Simulation summary

| crystal | symmetry | case | theory | remark | result | experimental value |
|---|---|---|---|---|---|---|
| MgO (100) surface, no adsorbates | - | reaction MgCl2(en)* + 2 H* (on O) → Mg vacancy holding 2 H + MgCl2(en)(g) (en = ethylenediamine) at a top Mg atom (originally bonded to 5 O), 1.41 nm² cell | rev-vdW-DF2//r2SCAN+rVV10 | not checked against measurements; a state may be metastable | desorption energy of the volatile etch product 2.31 eV | - |
| α-cristobalite SiO2(101) with 4.9 single silanols per nm² | - | reaction Ge-O-H* + LaCp3 → Ge-O-La(C5H5)2* + CpH (next cycle's ligand exchange; following O-H* + GeCl4 → O-GeCl3* + HCl and then O-GeCl3* + H2O → O-GeCl2(OH)* + HCl and then O-GeCl2(OH)* + H2O → O-GeCl(OH)2* + HCl and then O-GeCl(OH)2* + H2O → O-Ge(OH)3* + HCl; the grafted Ge is bonded to one O of the surface), 1.63 nm² cell | r2SCAN+rVV10 | this method missed its lab check on barriers | Ea (from the adsorbed state) 0.62 eV; transition state energy ETS referenced to the non-interacting reactants -0.85 eV; reverse activation barrier Ea,r with respect to the adsorbed products 0.37 eV; overall kinetic barrier (largest E_later − E_earlier over all pairs of states, counting desorption) 1.01 eV | - |
| Ca-Ni-In compound CaNiIn4 | Cmcm, orthorhombic | - | RPBE | - | unit-cell edge length a 4.5092 Å; unit cell dimension b 17.0553 Å; c 7.5333 Å | a = 4.401, b = 16.549, c = 7.294 Å (diffraction, on the paper's own axes) |
| the reaction SiH3Cl* → SiH3* + Cl* on Ru/Si-terminated CsCl-type RuSi(110) precovered with 6.2 CO per nm² | - | 0.97 nm² cell | harmonic transition-state theory on r2SCAN+rVV10//rev-vdW-DF2 | the same calculation in rev-vdW-DF2 missed its lab check on clean surfaces' barriers | log10 of the reactive sticking coefficient at 300 °C, neglecting site blocking by the layer -1.5 | - |